Computed values

SiAsH (Pnma, No. 62) by a calculation of effective masses (r²SCAN on HSE06+D3's structure, without spin-orbit coupling) -> average effective mass of holes 0.97 m_e, conduction-band density of states effective mass 0.82 m_e, lightest principal electron mass 0.15 m_e, m*e along the heaviest axis 4.35 m_e, vertical energy gap from the conduction band edge to the next band up 0.17 eV, valence-band DOS effective mass 1.23 m_e
Li₄ZnTeO₆ (C2, No. 5) by r2SCAN -> crystal density 4.72 g cm⁻³, E_hull (compound itself excluded from the hull) -9 meV per atom, cohesive energy (E_coh) 4.13 eV per atom
RhAlSi (Pnma) by r2SCAN -> hyperbolic window width ΔE 0.00 eV, C* 3, CIELAB L* 71, a* -1, CIELAB b* -3, lowest of the three principal plasma energies 2.75 eV
RhBe3 (I4/mmm) by r2SCAN -> average volume per atom 10 Å3/atom
zircon-type YAsO4 (I41/amd) by r2SCAN -> maximum zone-center phonon frequency without the nonanalytic correction 887 cm^-1, frequency of the most intense Raman mode in the 700–1400 cm⁻¹ range 887 cm^-1, differential Raman cross-section per unit volume of the most intense peak between 700 and 1400 cm⁻¹ 182.2 10⁻⁹ per cm and steradian, Raman efficiency summed over all non-longitudinal modes between 700 and 1400 cm⁻¹ 314.4 10⁻⁹ per cm and steradian, area of the dominant Raman band in the 700–1400 cm⁻¹ window normalised to the whole-spectrum area 39 %; vs experiment: highest zone-centre phonon = 888 cm⁻¹ (powder, Raman)
AgScF₆ (P2₁/c, No. 14) by r²SCAN+rVV10 -> formation energy from the elements -2.7 eV per atom
sodium yttrium orthosilicate (Pnma, No. 62) by r2SCAN (remark: with a line 95% as strong at 901 cm⁻¹) -> frequency of the most intense Raman mode in the 700–1400 cm⁻¹ range 839 cm^-1
RuBe12 (I4/mmm) by PBE -> magnetic moment per atom 0.0 μB/atom
MgScAlO₄ (R3m, No. 160) by HSE06 -> calculated band gap Eg 6.1 eV
CuInGe2P4 (Pc) by r2SCAN -> crystal density 4.51 g cm⁻³, E_hull (compound itself excluded from the hull) 11 meV per atom, cohesive energy (E_coh) 3.64 eV per atom
NaMnSb (P4/nmm) by r2SCAN -> calculated minimum vertical gap between the valence and conduction bands 1.55 eV
Cs₂PbGeCl₆ (Pc, No. 7) by r2SCAN -> average volume per atom 34 Å3/atom
Ti5Al2C2N (R-3m) by PBEsol with the coupling to phonons -> Sommerfeld coefficient 10.40 mJ/(mol K²)
NaOH·H₂O (Pna2₁, No. 33) by HSE06 -> calculated band gap Eg 5.9 eV
Li3HSe (P63/mmc) by the Bethe-Salpeter equation (on r²SCAN's bands) -> Bethe-Salpeter binding energy Eb of the first singlet exciton 0.232 eV, energy of the first bright exciton relative to the lowest singlet exciton 0.000 meV, splitting between the lowest singlet and the first non-dark singlet 0.000 meV, total oscillator strength of the first bright excitonic transition 0.66 per nm³, oscillator strength of the first bright exciton along its strongest polarization direction 2.0 per nm³
NiSbTe (P3m1, No. 156), wavelength: 633, thickness: 10 by PBE, for the best-conducting or the mean polarisation -> Epl of the lowest plasmon mode (best-conducting or average polarization) 16.81 eV